First-principles data

Measurements on CsPbCl3 (Pm-3m) find a volume of 35.22 Å³/atom (diffraction). At the DFT-PBEsol level, cubic cesium lead chloride shows a cell volume per atom of 35.3 Å^3/atom.
At the DFT-HSE06 level, PdAu5Ni4 in Cmmm shows a net magnetization of 0.41 μB/atom.
At the DFT-r2SCAN level, Fe7GaAl4 in P-3m1, No. 164 shows a net magnetization of 1.40 μB/atom.
According to PET-OMAD-S (machine-learned potential), KBiN2 in Fd-3m has a shear modulus (VRH average) of 9.52 GPa, a VRH-averaged elastic modulus E of 26.42 GPa, an elastic constant C11 of 42.10 GPa, an elastic constant C12 of 37.51 GPa, an elastic constant C44 of 21.95 GPa and a ν_VRH of 0.387.
According to DFT (LDA), TiMnIrGe in F-43m, No. 216 (remark: doubtful: the gap is so narrow that the bands may be crossed or inverted) has a theoretical minimum direct band gap of 0.382 eV.
According to WC, L12 FePd3 (remark: doubtful) has an average Fermi velocity of 3.031 10⁵ m/s.
As measured, unstrained SiO2 (coesite, C2/c) has a refractive index of 1.59 (at 589 nm, mean index). According to evGW0@r2SCAN, coesite (silica) (+2% biaxial strain in the (100) plane) has a photon energy at which the absorption coefficient reaches 10 μm⁻¹ of 10.73 eV, an optical reflectivity at a wavelength of 589 nm of 3.933 %, a refractive index at a wavelength of 589 nm of 1.495, an optical constant k at λ = 589 nm of 0.000, a refractive index at a wavelength of 193 nm of 1.563 and an optical constant k at λ = 193 nm of 0.000.
At the DFT-r2SCAN level, AuBSe2 in I-42d shows a lowest optical-branch frequency at the BZ center (negative for an imaginary mode) of -28.35 cm⁻¹.
At the DFT-PBEsol level, Mn3Pb in Pm-3m, No. 221 (remark: not the ground state) shows a lowest optical-branch frequency at the BZ center (negative for an imaginary mode) of 126.7 cm⁻¹.
According to BEEF-vdW, Sr2SI2 in R-3m, No. 166 has a CBM effective mass of 0.85 mₑ.
According to DFT-r2SCAN, K2NiF4-type barium orthostannate (+2% uniaxial strain along [110], other dimensions held) has a median optical transition energy of 8.826 eV, an energy difference ΔE with respect to the unstrained lattice of 3.369 meV atom⁻¹ and an axial stress under uniaxial loading (tensile positive) of 3.611 GPa.
At the mBEEF level, Y2AuMg in Fm-3m, No. 225 shows a mean density of states in a window of roughly ±0.2 eV centred on EF of 0.711 states/eV per atom and an average Fermi velocity of 4.034 10⁵ m/s.